Compound  Space group  Case  Functional  Volume [Å³ per atom]  expt.
Y<sub>0.5</sub>Zr<sub>0.5</sub>N  Fm-3m  statistically disordered mixed crystal  r²SCAN  13.2  -
AlRhO<sub>3</sub>  R-3c  statistically disordered mixed crystal  r²SCAN  9.6  -
ZnGe<sub>0.5</sub>Ti<sub>0.5</sub>O<sub>3</sub>  R-3  statistically disordered mixed crystal  r²SCAN  10.1  -
ordered Mg<sub>0.5</sub>Zn<sub>0.5</sub>SnAs<sub>2</sub>  I-4  -  r2SCAN+rVV10  26.1  -
ScLaC  Pmmn  -  r2SCAN+rVV10  23.0  -
LaAs<sub>0.25</sub>V<sub>0.75</sub>O<sub>4</sub>  P2<sub>1</sub>/c  statistically disordered mixed crystal  r²SCAN  13.9  -
TiRh<sub>2</sub>Te<sub>3</sub>  P2<sub>1</sub>/m  -  r2SCAN+rVV10  23.9  -
FePd<sub>0.25</sub>Pt<sub>0.75</sub>  P4/mmm  statistically disordered mixed crystal  r²SCAN  13.9  -
barium diselenide  I4/mmm  -  r2SCAN+rVV10  32.4  BaSe2 (C2/c): volume = 33.10 Å³/atom (diffraction)
minyulite (KAl<sub>2</sub>(PO<sub>4</sub>)<sub>2</sub>F·4H<sub>2</sub>O)  -  -  r2SCAN+rVV10  9.5  volume = 9.66 Å³/atom (diffraction)
CuRhRuNb  Pmmm  -  r²SCAN  14.0  -
Pb4Bi2Po2S5  R-3m  -  r2SCAN+rVV10  28.8  -
Fe<sub>3</sub>Sb<sub>4</sub>O<sub>6</sub>F<sub>6</sub>  R3m  -  r2SCAN+U  15.0  -
CeNCl  R-3m  -  r2SCAN+rVV10  20.4  -
Ni2Sc2O7  Fd-3m  -  r²SCAN  9.6  -
La<sub>1.5</sub>Bi<sub>0.5</sub>O<sub>2</sub>Te  I4/mmm  statistically disordered mixed crystal  r²SCAN  21.9  -
Nb<sub>3</sub>AgO<sub>8</sub>  Ibam  -  r²SCAN  11.2  volume = 11.16 Å³/atom (diffraction)
Mg<sub>0.367</sub>Zn<sub>0.633</sub>O  P6<sub>3</sub>mc  statistically disordered mixed crystal  r²SCAN  11.8  -
Cd0.743Mg0.257Se  F-43m  random alloy  r2SCAN+rVV10  27.8  -
CaGe3Se4  Pm  -  r2SCAN+rVV10  24.1  -
Cu<sub>0.367</sub>Ag<sub>0.633</sub>AlO<sub>2</sub>  R-3m  statistically disordered mixed crystal  r²SCAN  10.6  -
NaSbAt4  C2/m  -  r2SCAN+rVV10  41.2  -
barium metatantalate  Pbam  -  r²SCAN  13.9  -
Ca<sub>3</sub>GeO<sub>0.25</sub>N<sub>0.75</sub>  Pm-3m  statistically disordered mixed crystal  r²SCAN  21.7  -